Computed values

perovskite KVF3, Rb substituting for K, 1 in 8; PBEsol (remark: not the ground state); calculated widest gap near the Fermi level 0.587 eV; calculated gap between filled and empty levels 0.587 eV
wolframite-type MgMoO₄ (P2/c), Re at the Mg position (Re_Mg), sublattice concentration 1/4; HSE06; calculated widest gap near the Fermi level 1.336 eV; calculated gap between filled and empty levels 1.173 eV; net spin moment of the cell 1 μB; largest spin moment on one atom 1.365 μB [observed: MgMoO4 (C2/m): optical gap 4.97 eV (the energy at which the edge's Urbach tails converge, from 100 to 500 K, by optical absorption, on a single crystal)]
La2YLuO6 (R3), neutral O interstitial, 30-atom cell; PBEsol; calculated widest gap near the Fermi level 3.633 eV; calculated gap between filled and empty levels 3.633 eV
α-OsP₄, Ru at the Os position (Ru_Os), sublattice concentration 1/6; HSE06; calculated widest gap near the Fermi level 1.376 eV; calculated gap between filled and empty levels 1.376 eV [observed: undoped OsP4 (r, CdP4 type, P21/c): band gap 0.4 eV (powder, 300 to 500 K, thermal gap, twice the resistivity activation energy, resistivity vs temperature)]
chalcopyrite As₂SnZn (I-42d), Ga at the Zn position (Ga_Zn), sublattice concentration 1/8; HSE06; calculated widest gap near the Fermi level 0.496 eV; calculated gap between filled and empty levels 0.000 eV [observed: undoped As2SnZn (I-42d): band gap 0.7 eV (polycrystal, thermal gap from Arrhenius slope of high-temperature conductivity)]
C₆Cs₂FeN₆Ni (Fm-3m), neutral N-on-C antisite defect (N_C), 32-atom host supercell; HSE06 (remark: doubtful); calculated widest gap near the Fermi level 2.855 eV
RbGaSbH (P3m1), Bi substituting for Sb, 1 in 9; HSE06; calculated widest gap near the Fermi level 1.226 eV; calculated gap between filled and empty levels 1.226 eV
F₄PdSr (I4/mcm); PBEsol; calculated widest gap near the Fermi level 2.024 eV; calculated gap between filled and empty levels 1.259 eV
IO₆RbSr₂ (R-3); B3PW91; calculated widest gap near the Fermi level 4.745 eV; calculated gap between filled and empty levels 4.745 eV
MgCdZn4O6 (P3), Li substituting for Zn (site 1 of 2), 1 in 12; HSE06; calculated widest gap near the Fermi level 2.709 eV; calculated gap between filled and empty levels 0.000 eV
Ca₂O₄Sn (Pbam), Ir at the Sn position (Ir_Sn), sublattice concentration 1/4; HSE06 (remark: doubtful); calculated widest gap near the Fermi level 1.826 eV [observed: undoped Ca2O4Sn (Pbam): band gap 5.05 eV]
orthorhombic MgN₂Si (Pna2₁); PBE0; calculated widest gap near the Fermi level 6.292 eV; calculated gap between filled and empty levels 6.292 eV [observed: band gap 5.6 eV (X-ray emission and absorption)]
CaH₄O₆Se (C2/c); HSE12s; calculated widest gap near the Fermi level 6.863 eV; calculated gap between filled and empty levels 6.863 eV
LiNbO3-type MgO₃Ti (R3c); HSE06; calculated widest gap near the Fermi level 5.143 eV; calculated gap between filled and empty levels 5.143 eV [observed: MgO3Ti (R-3): band gap 3.7 eV (298 K)]
Al₃LaO₆ (C2/c), Sr at the La position (Sr_La), sublattice concentration 1/4; HSE06; calculated widest gap near the Fermi level 3.999 eV; calculated gap between filled and empty levels 1.505 eV; net spin moment of the cell 1 μB; largest spin moment on one atom 0.434 μB
Ca₃O₅Si (P6₃mc), neutral missing Ca atom (v_Ca), 36-atom host supercell; r²SCAN+D3(BJ)-ATM (remark: doubtful); calculated widest gap near the Fermi level 3.033 eV; calculated gap between filled and empty levels 0.453 eV
gamma-Mg₂O₄Si; CAM-B3LYP; calculated widest gap near the Fermi level 10.43 eV; calculated gap between filled and empty levels 10.43 eV [observed: Mg2O4Si (forsterite, Pnma): optical gap 7.5 eV (single crystal, onset of absorption, possibly excitonic, band gap may be higher, optical transmission)]
Al₂N₃Sc (P3m1), neutral missing Al atom (v_Al) (site 2 of 4), 48-atom host supercell; DSH (remark: doubtful); calculated widest gap near the Fermi level 2.229 eV
CdSeTe₅Zn₅ (P3m1), neutral Se-on-Te antisite defect (Se_Te) (site 3 of 5), 36-atom host supercell; HSE06; calculated widest gap near the Fermi level 1.835 eV; calculated gap between filled and empty levels 1.835 eV
ScOF (P41212), Cl substituting for O, 12.5% Cl; r²SCAN+D3(BJ)-ATM; calculated widest gap near the Fermi level 4.481 eV; calculated gap between filled and empty levels 0.036 eV
Ba2BiTaO6 (C2/m), Al substituting for Bi, 1 in 4; HSE06; calculated widest gap near the Fermi level 4.026 eV; calculated gap between filled and empty levels 4.026 eV [observed: Ba2BiTaO6 (R-3): band gap 3.2 eV (film, 40 nm, optical absorption)]
Cl₅CuLi₄ (R3m); DSH (remark: doubtful: the k-mesh, or the interpolation on it, may be too coarse); calculated widest gap near the Fermi level 6.946 eV; calculated gap between filled and empty levels 6.946 eV
NiAs-type MgTe (P6₃/mmc), Be at the Mg position (Be_Mg), x_Be = 12.5%; DD-r²SCANH; calculated widest gap near the Fermi level 2.030 eV; calculated gap between filled and empty levels 2.030 eV [observed: undoped MgTe (phase not stated): band gap 3.5 eV (approximate value)]
Mg₅O₆V (C2/m), N at the O position (N_O) (site 2 of 2), sublattice concentration 1/18; HSE06; calculated widest gap near the Fermi level 2.073 eV; calculated gap between filled and empty levels 2.073 eV; net spin moment of the cell 8 μB; largest spin moment on one atom 2.383 μB
AlBi₂LaO₆ (R3), neutral La-on-Bi antisite defect (La_Bi) (site 1 of 2), 30-atom host supercell; rev-vdW-DF2; calculated widest gap near the Fermi level 2.707 eV; calculated gap between filled and empty levels 2.707 eV
FePS (P2₁/c); HSE06; calculated widest gap near the Fermi level 1.550 eV; calculated gap between filled and empty levels 1.550 eV [observed: band gap 0.25 eV (arsenopyrite type, ceramic, thermal gap, from data above 500 K, resistivity versus temperature)]
K2MnCl4Br2 (I4/mmm); optB88-vdW; calculated widest gap near the Fermi level 0.683 eV; calculated gap between filled and empty levels 0.683 eV
ordered Cd₀.₅Zn₀.₅Te (C2), Sb at the Te position (Sb_Te) (next to 2 Cd and 2 Zn), x_Sb = 16.7%; r²SCAN+SOC; calculated widest gap near the Fermi level 0.951 eV; calculated gap between filled and empty levels 0.000 eV
Cs₅CuO₂Te (P4/mmm), Cd at the Cu position (Cd_Cu), sublattice concentration 1/4; HSE06; calculated widest gap near the Fermi level 1.266 eV; largest spin moment on one atom 0.039 μB
rhombohedral antimony(III) telluride (R3̄m), Lu replacing Sb, site fraction 1/14; r²SCAN+D3(BJ); calculated widest gap near the Fermi level 0.642 eV; calculated gap between filled and empty levels 0.642 eV [observed: undoped Sb2Te3 (tetradymite, R-3m): band gap 0.3 eV (298 K)]
FNaO₄PY (C2/m); DD-RSH-CAM; calculated widest gap near the Fermi level 10.07 eV; calculated gap between filled and empty levels 10.07 eV
wurtz-stannite Cu₂S₄SiZn, Sn at the Zn position (Sn_Zn), sublattice concentration 1/4; r2SCAN; calculated widest gap near the Fermi level 1.762 eV; calculated gap between filled and empty levels 1.762 eV [observed: undoped Cu2S4SiZn (wurtz-stannite, Pmn21): band gap 2.97 eV (300 K, indirect)]